Simulation summary

| compound | space group | method | remark | result | measured |
|---|---|---|---|---|---|
| CaCoNi | Imma | r²SCAN | - | formation energy from the elements 0.03 eV per atom | - |
| ZrNb2Rh5 | Pbam | r²SCAN | - | Fermi-level density of states 0.70 per eV per atom | - |
| CaMnTeO6 | P-31c | r2SCAN+U shifted to the HSE06 gap | - | n∞ 2.01; ion-clamped dielectric constant 4.02; real refractive index (589 nm) 2.07; birefringence Δn at long wavelengths 0.151; birefringence Δn at 589 nm 0.174; V-number 23 | - |
| CaCrFeC2 | I-4m2 | r²SCAN | - | lightness (L*) 67; color coordinate a* 2; color parameter b* 3; C*ab 4 | - |
| Fe2InSnO6 | P1 | r2SCAN+U | - | shear modulus 68.0 GPa; E 182 GPa; Poisson coefficient 0.34; crystallographic density Dx 6.37 g cm⁻³; bulk modulus under hydrostatic loading 182 GPa; elastic anisotropy index Aᵁ 0.18 | - |
| Mg3RhIr2Ga3 | P-62m | r²SCAN | - | spectral reflectance R(λ) at 450 nm 49 %; spectral reflectance R(λ) at 550 nm 50 %; spectral reflectance R(λ) at 633 nm 57 %; spectral reflectance R(λ) at 650 nm 59 % | - |
| YMgZn | Pnma | r²SCAN | - | interband part of Im ε(ω) at a photon energy of 3 eV 12; interband part of Im ε(ω) at a photon energy of 5 eV 6.1 | - |
| Ir2AuIn4 | R-3m | r²SCAN | - | worst-axis resistivity scaling figure of merit ρ0 × λ 16.6 ×10⁻¹⁶ Ω m² | - |
| Fe6CoAl | Cmmm | r²SCAN | - | number of electrons in occupied 3d states per Fe atom 6.8; centre of gravity of the occupied Fe 3d states with respect to the Fermi energy -2.69 eV; number of electrons in occupied 3d states per Co atom 7.7; centre of gravity of the occupied Co 3d states with respect to the Fermi energy -2.86 eV; number of electrons in occupied 3p states per Al atom 2.8; centre of gravity of the occupied Al 3p states with respect to the Fermi energy -3.93 eV | - |
| BiZnCoO5 | P21/c | HSE06 | - | size of the largest magnetic moment inside any cobalt atomic sphere 2.95 μ_B; size of the largest magnetic moment inside any oxygen atomic sphere 0.16 μ_B | - |
| NaNbAs2O7 | P1 | r²SCAN | - | principal component of the electric field gradient at the sodium site -1.41 ×10²¹ V/m²; ηQ(Na) 0.89; Na quadrupolar coupling constant CQ (absolute value) 3.56 MHz; highest ν_NQR(Na) 2.00 MHz; principal component of the electric field gradient at the niobium site 7.26 ×10²¹ V/m²; ηQ(Nb) 0.62 | - |
| BaMnF4 | I41/amd | r2SCAN+U | - | formation energy from the elements -3.48 eV per atom | - |
| Li6UO6 | R-3m | r²SCAN | - | valence-band separation Ev1 − Ev2 0.00 eV | - |
| AgAu5Zn6 | Cmmm | r²SCAN | - | calculated electronic band gap Eg with SOC included 0.00 eV | - |
| V4Cr2Al3C3 | C2/c | r²SCAN | metallic, and in good metals electrons carry most of the heat | Pugh's ratio B/G 1.19; vl 8.33 km s⁻¹; vt 5.24 km s⁻¹; mean acoustic wave velocity 5.77 km s⁻¹; Debye temperature TD 758 K; minimum phonon thermal conductivity 2.0 W/(m·K) | - |
| Y6IrSe3S2 | C2/m | r²SCAN | - | mean net atomic charge of Y from Bader analysis 1.75 e; mean net atomic charge of Ir from Bader analysis -2.55 e; mean net atomic charge of Se from Bader analysis -1.53 e; mean net atomic charge of S from Bader analysis -1.68 e | - |
| Li4P2O7 | P-1 | r²SCAN | - | average volume per atom 10.9 A^3/atom | Li4P2O7 (P21/c): volume 10.96 Å³/atom (diffraction) |
| SrAm2(PO4)2 | R-3m | r²SCAN | - | formation energy from the elements -2.99 eV per atom | - |
| BaAuAmSe3 | Cmcm | r2SCAN+rVV10 | - | calculated band gap in the semiconducting spin channel 1.86 eV | - |
| La2Pt3Al5 | Ibam | r²SCAN | - | worst-axis resistivity scaling figure of merit ρ0 × λ 41.7 ×10⁻¹⁶ Ω m² | - |
| TeBr4 | C2/c | r2SCAN+rVV10 | - | Te–Br nearest-neighbor distance 2.52 Å | - |
| RaLa2ZnO5 | I4/mcm | r²SCAN | - | calculated minimum direct band gap with spin-orbit coupling 3.82 eV | - |
| CrAu6Zn | P4/mmm | r²SCAN | - | mean Bader atomic volume of chromium 11.3 Å^3; mean Bader atomic volume of gold 18.6 Å^3; mean Bader atomic volume of zinc 11.7 Å^3 | - |
| La5MgIr3O16 | P-1 | r²SCAN | - | mean Bader atomic volume of lanthanum 17.6 Å^3; mean Bader atomic volume of magnesium 4.5 Å^3; mean Bader atomic volume of iridium 10.8 Å^3; mean Bader atomic volume of oxygen 12.2 Å^3 | - |
| Sr2MgAl7 | P-4m2 | r²SCAN | - | shear modulus 38.4 GPa; E 93.3 GPa; Poisson coefficient 0.21; crystallographic density Dx 2.82 g cm⁻³; bulk modulus under hydrostatic loading 54.1 GPa; elastic anisotropy index Aᵁ 0.15 | - |
| Fr2Ag2HfSe4 | C222 | r2SCAN+rVV10 | - | energy above the hull (EAH) 0.0 meV per atom; crystallographic density Dx 6.68 g cm⁻³; formation energy per atom including spin-orbit coupling -1.125 eV per atom | - |
| K3PuO4(OH)2·2H2O | P21/c | r2SCAN+U | - | average volume per atom 12.1 A^3/atom | - |
| CaBiRh2O6 | R3 | r²SCAN | - | Rh–O nearest-neighbor distance 2.02 Å; Bi–O nearest-neighbor distance 2.30 Å; Ca–O nearest-neighbor distance 2.30 Å | - |
| ordered Zr0.5Ti0.5O2 | I41/a | r²SCAN | - | valence-band separation Ev1 − Ev2 0.00 eV | - |
| W2Co3P | P63/mmc | r²SCAN | - | interband part of Im ε(ω) at a photon energy of 0.5 eV 64; interband part of Im ε(ω) at a photon energy of 0.75 eV 59; interband part of Im ε(ω) at a photon energy of 1 eV 48; interband part of Im ε(ω) at a photon energy of 1.25 eV 49; interband part of Im ε(ω) at a photon energy of 1.5 eV 44; interband part of Im ε(ω) at a photon energy of 2 eV 24 | - |
| Ag2Fe2Cl7 | P21 | r2SCAN+U+rVV10 | - | Fe–Cl nearest-neighbor distance 2.19 Å; Ag–Cl nearest-neighbor distance 2.49 Å | - |
| ZrTi2Fe9 | R-3m | r²SCAN | - | saturation magnetization 1.27 T; spin polarisation at the Fermi level -8 % | - |